{"formula": "FeCuSe₂", "sg": "R3̄m, No. 166", "case": "initially R3̄m", "xc": "PW91", "electronic density of states near the Fermi level (within about 0.2 eV) [states/eV per atom]": 0.795, "average vF [10⁵ m/s]": 3.452, "spin polarisation of the electronic states near the Fermi level [%]": -28.15, "largest atomic spin magnetic moment [μB]": 2.449}
{"formula": "Hf₃Ca₃Si₂C₂", "sg": "P4̄m2, No. 115", "xc": "SCAN", "electronic density of states near the Fermi level (within about 0.2 eV) [states/eV per atom]": 0.471}
{"formula": "Ge2Al2Te5", "sg": "P-3m1", "xc": "rev-vdW-DF2", "remark": "doubtful", "electronic density of states near the Fermi level (within about 0.2 eV) [states/eV per atom]": 0.130}
{"formula": "CsCl-type ZnY", "expt.": "C11 = 94 GPa, C12 = 46.5 GPa (single crystal, single-crystal measurement)", "xc": "PBEsol", "electronic density of states near the Fermi level (within about 0.2 eV) [states/eV per atom]": 1.140, "average vF [10⁵ m/s]": 2.916, "arithmetic mean of the Voigt and Reuss shear moduli [GPa]": 35.16, "polycrystalline Young's modulus (Hill) [GPa]": 89.80, "second-order elastic constant C11 [GPa]": 97.28, "second-order elastic constant C12 [GPa]": 52.10}
{"formula": "Cu3Au-type CdPt₃", "xc": "RPBE+SOC", "electronic density of states near the Fermi level (within about 0.2 eV) [states/eV per atom]": 0.930}
{"formula": "NiPdGeSi", "sg": "Pmn2₁, No. 31", "xc": "WC", "electronic density of states near the Fermi level (within about 0.2 eV) [states/eV per atom]": 0.263}
{"formula": "Nb2Al3Co3", "sg": "P-4m2", "xc": "PBEsol", "electronic density of states near the Fermi level (within about 0.2 eV) [states/eV per atom]": 1.099, "spin polarisation of the electronic states near the Fermi level [%]": -8.35}
{"formula": "PtSSe", "sg": "C2/m, No. 12", "case": "uniaxially strained by -1.5% along [001], zero transverse strain", "xc": "PBE+D3(BJ)", "remark": "doubtful", "electronic density of states near the Fermi level (within about 0.2 eV) [states/eV per atom]": 0.137}
{"formula": "ordered NiGe₀.₅Si₀.₅", "sg": "Pmn2₁, No. 31", "case": "under biaxial strain of -2% in the (010) plane", "xc": "optB88-vdW", "electronic density of states near the Fermi level (within about 0.2 eV) [states/eV per atom]": 0.307}
{"formula": "Ga₃Cd₅", "sg": "Pmmm, No. 47", "xc": "PBE", "electronic density of states near the Fermi level (within about 0.2 eV) [states/eV per atom]": 0.392}
{"formula": "Hg₃Ca₃As₂P", "sg": "P6̄, No. 174", "xc": "LDA", "electronic density of states near the Fermi level (within about 0.2 eV) [states/eV per atom]": 0.379}
{"formula": "SnCuRhMn", "sg": "F4̄3m, No. 216", "case": "15 GPa", "xc": "PBEsol", "electronic density of states near the Fermi level (within about 0.2 eV) [states/eV per atom]": 0.539, "average vF [10⁵ m/s]": 4.713, "spin polarisation of the electronic states near the Fermi level [%]": -20.86, "largest atomic spin magnetic moment [μB]": 3.332}